Calculated properties

1. body-centered tetragonal zinc oxide: DFT (PBE) (remark: without LO-TO splitting) maximum zone-center phonon frequency (no LO-TO splitting) 550 cm-1; vs measured: ZnO (P63mc): highest zone-centre phonon 552 cm⁻¹ (the silent B1 mode, at 10 K, by inelastic neutron scattering, on a single crystal)
2. Zn2SbI (P-6m2): PET-OMAD-S (machine-learned potential) (remark: without LO-TO splitting) maximum zone-center phonon frequency (no LO-TO splitting) 153 cm-1
3. hexagonal SiC (silicon carbide) (P-6m2): r²SCAN+rVV10 (remark: without LO-TO splitting) maximum zone-center phonon frequency (no LO-TO splitting) 1025 cm-1; vs measured: SiC (3-layer polytype, F-43m): highest zone-centre phonon 795 cm⁻¹ (Raman)
4. rhombohedral ordered Mg<sub>0.5</sub>Zn<sub>0.5</sub>O (R-3m), +1.5% uniaxial strain parallel to [11-20]: DFT (PBEsol) (remark: without LO-TO splitting) maximum zone-center phonon frequency (no LO-TO splitting) 609 cm-1
5. Al5P3Sb2 (R3m): PET-MAD-S 1.6 (machine-learned potential) (remark: without LO-TO splitting) maximum zone-center phonon frequency (no LO-TO splitting) 438 cm-1
6. rhombohedral MgGePAs (R3m): PET-OMAD-S (machine-learned potential) (remark: without LO-TO splitting) maximum zone-center phonon frequency (no LO-TO splitting) 337 cm-1
7. ZrSi5N8 (I-4): DFT (PBE) (remark: without LO-TO splitting) maximum zone-center phonon frequency (no LO-TO splitting) 940 cm-1
8. orthorhombic WTa<sub>3</sub>O<sub>8</sub> (Cmmm): MACE-MPA-0 (machine-learned potential) (remark: doubtful: it relaxed to a cell whose proportions differ from the given one's by over 8%; without LO-TO splitting) maximum zone-center phonon frequency (no LO-TO splitting) 616 cm-1
9. cubic In<sub>2</sub>AuBi (F-43m): PET-OMat-S (machine-learned potential) (remark: without LO-TO splitting) maximum zone-center phonon frequency (no LO-TO splitting) 84 cm-1
10. hexagonal ordered V<sub>3</sub>Sn<sub>0.5</sub>Ge<sub>0.5</sub> (P-6m2): PET-OMAD-S (machine-learned potential) (remark: without LO-TO splitting) maximum zone-center phonon frequency (no LO-TO splitting) 322 cm-1
11. InScAlN3 (P3m1): PET-MAD-S 1.6 (machine-learned potential) (remark: without LO-TO splitting) maximum zone-center phonon frequency (no LO-TO splitting) 714 cm-1
12. TaHf2VC2 (Cm): PET-OMAD-S (machine-learned potential) (remark: without LO-TO splitting) maximum zone-center phonon frequency (no LO-TO splitting) 665 cm-1
13. trigonal ordered AlSe<sub>0.75</sub>S<sub>0.25</sub> (P3m1): PBE+D3(BJ) (remark: without LO-TO splitting) maximum zone-center phonon frequency (no LO-TO splitting) 470 cm-1
14. rhombohedral LaAlH<sub>6</sub> (R-3m), ε<sub>biax</sub> = +1% in the (0001) plane, all other strains zero: MACE-MPA-0+D3(BJ) (machine-learned potential) (remark: without LO-TO splitting) maximum zone-center phonon frequency (no LO-TO splitting) 1631 cm-1
15. rhombohedral PtCo<sub>5</sub>Al<sub>2</sub> (R-3m): EAM (force field) (remark: without LO-TO splitting) maximum zone-center phonon frequency (no LO-TO splitting) 337 cm-1
16. rhombohedral ordered Ga<sub>0.5</sub>Al<sub>0.5</sub>P<sub>0.5</sub>Sb<sub>0.5</sub> (R3m), -1% isotropic strain within the (0001) plane: DFT (PBE) (remark: without LO-TO splitting) maximum zone-center phonon frequency (no LO-TO splitting) 374 cm-1
17. monoclinic ordered W<sub>0.5</sub>Mo<sub>0.5</sub>O<sub>3</sub> (P2<sub>1</sub>): SevenNet-l3i5 (machine-learned potential) (remark: without LO-TO splitting) maximum zone-center phonon frequency (no LO-TO splitting) 946 cm-1
18. rhombohedral ordered KCl<sub>0.5</sub>Br<sub>0.5</sub> (R-3m), at the lattice parameters of Tl<sub>2</sub>ClBr: DFT (PBEsol) (remark: without LO-TO splitting) maximum zone-center phonon frequency (no LO-TO splitting) 144 cm-1
19. zinc-blende mercury selenide (F-43m), ε<sub>biax</sub> = +4.5% in the (001) plane, all other strains zero: DFT (PBEsol) (remark: without LO-TO splitting) maximum zone-center phonon frequency (no LO-TO splitting) 100 cm-1; vs measured: unstrained HgSe (F-43m): highest zone-centre phonon 133 cm⁻¹ (90 K, Raman scattering)
20. tetragonal InHgO (P4/mmm): DFT (PBEsol) (remark: without LO-TO splitting) maximum zone-center phonon frequency (no LO-TO splitting) 228 cm-1
21. tetragonal ordered Cs<sub>0.5</sub>K<sub>0.5</sub>PbI<sub>3</sub> (P4/mmm): PET-OMAD-S (machine-learned potential) (remark: without LO-TO splitting) maximum zone-center phonon frequency (no LO-TO splitting) 119 cm-1
22. hexagonal ScBN<sub>2</sub> (P-6m2): rev-vdW-DF2 (remark: without LO-TO splitting) maximum zone-center phonon frequency (no LO-TO splitting) 957 cm-1
23. cubic ordered InSb<sub>0.25</sub>P<sub>0.75</sub> (P-43m), +0.8% isotropic strain within the (001) plane: DFT-LDA (remark: without LO-TO splitting) maximum zone-center phonon frequency (no LO-TO splitting) 301 cm-1
24. tetragonal CaPd<sub>2</sub>As<sub>2</sub> (I4/mmm), +2% isotropic strain within the (001) plane: SevenNet-l3i5 (machine-learned potential) (remark: without LO-TO splitting) maximum zone-center phonon frequency (no LO-TO splitting) 237 cm-1
25. cubic HfCo<sub>2</sub> (Fd-3m), under 9 GPa pressure: DFT (PBE) (remark: without LO-TO splitting) maximum zone-center phonon frequency (no LO-TO splitting) 347 cm-1
26. trigonal ordered ZnS<sub>0.5</sub>Se<sub>0.5</sub> (P3m1), [11-20] axis strained by +2%, remaining dimensions unchanged: SevenNet-0 (machine-learned potential) (remark: without LO-TO splitting) maximum zone-center phonon frequency (no LO-TO splitting) 256 cm-1
27. ZrSnS<sub>4</sub>, isolated sheet, +2.4% in-plane uniaxial strain perpendicular to the shortest lattice vector: DFT (PBEsol) (remark: without LO-TO splitting) maximum zone-center phonon frequency (no LO-TO splitting) 341 cm-1
28. tetragonal TiTaRu<sub>2</sub> (P4/mmm), -1% uniaxial strain parallel to [001]: PET-OMat-S (machine-learned potential) (remark: without LO-TO splitting) maximum zone-center phonon frequency (no LO-TO splitting) 273 cm-1
29. orthorhombic HfGeO<sub>4</sub> (hafnium germanate) (Pmn2<sub>1</sub>): MACE-MPA-0+D3(BJ) (machine-learned potential) (remark: without LO-TO splitting) maximum zone-center phonon frequency (no LO-TO splitting) 777 cm-1
30. Ga4PAs3 (Amm2): PET-OMat-S (machine-learned potential) (remark: without LO-TO splitting) maximum zone-center phonon frequency (no LO-TO splitting) 324 cm-1
31. monoclinic PtP<sub>2</sub> (platinum diphosphide) (C2/c), at the lattice parameters of NiP<sub>2</sub>: MACE-MPA-0 (machine-learned potential) (remark: without LO-TO splitting) maximum zone-center phonon frequency (no LO-TO splitting) 584 cm-1
32. ScGaAlN3 (P3m1): PET-OMat-S (machine-learned potential) (remark: without LO-TO splitting) maximum zone-center phonon frequency (no LO-TO splitting) 726 cm-1